DFT results

Task: estimate the HSE06 result for a Hf_Nb center in ordered KTa0.5Nb0.5O3 [I4mm, no. 107] (1 in 4).
Answer: calculated widest band gap in the vicinity of the Fermi level 2.787 eV and calculated E_LUMO − E_HOMO 0.000 eV
When undoped KTa0.5Nb0.5O3 (alloy) is measured, the band gap is 3.6 eV.

Q: What does HSE06 give for a S_O center (site 3 of 3) in lanthanum zinc titanate [P21/c, no. 14] (1 in 24)?
A: The calculated widest band gap in the vicinity of the Fermi level is 4.274 eV and the calculated E_LUMO − E_HOMO is 4.274 eV.
In the lab, undoped La2ZnTiO6 (P21/c) shows a band gap of 3.9 eV (powder, diffuse reflectance).

Task: estimate the HSE03 result for indium-site vanadium in chalcopyrite AISe [I-42d, no. 122] (1 in 8).
Answer: calculated widest band gap in the vicinity of the Fermi level 1.099 eV, calculated E_LUMO − E_HOMO 1.099 eV, total magnetization of the cell 2 μ_B and highest spin moment of any atom 1.912 μ_B
Experimentally, undoped AgInSe2 (chalcopyrite, I-42d) has a band gap of 1.24 eV (300 K).

Task: estimate the PBEsol result for N substituting for O (site 1 of 2) in LiGaMn2O6 [R3] (8.33% N).
Answer: calculated widest band gap in the vicinity of the Fermi level 0.690 eV and calculated E_LUMO − E_HOMO 0.690 eV

Task: estimate the HSE06 result for a W_Nb center (8-fold site) in sodium triniobate [Ibam, no. 72] (1 in 6).
Answer: calculated widest band gap in the vicinity of the Fermi level 2.589 eV, calculated E_LUMO − E_HOMO 1.222 eV, total magnetization of the cell 1 μ_B and highest spin moment of any atom 0.735 μ_B

Task: estimate the rVV10 result for magnesium fluorotitanate [Fm-3m, no. 225].
Answer: calculated widest band gap in the vicinity of the Fermi level 4.633 eV and calculated E_LUMO − E_HOMO 4.633 eV

Task: estimate the LDA result for an Al_Te center (4-fold site) in digallium pentatelluride [I4/m, no. 87] (1 in 20).
Answer: calculated widest band gap in the vicinity of the Fermi level 0.764 eV and calculated E_LUMO − E_HOMO 0.000 eV
When Ga2Te5 (I4/m) is measured, the smallest direct gap is 1.36 eV (film, optical absorption corrected for scattering).

Task: estimate the PBEsol result for an Ag_Ca center in Ca2TeF2 [I4/mmm, no. 139] (1 in 10).
Answer: calculated widest band gap in the vicinity of the Fermi level 1.087 eV and calculated E_LUMO − E_HOMO 0.000 eV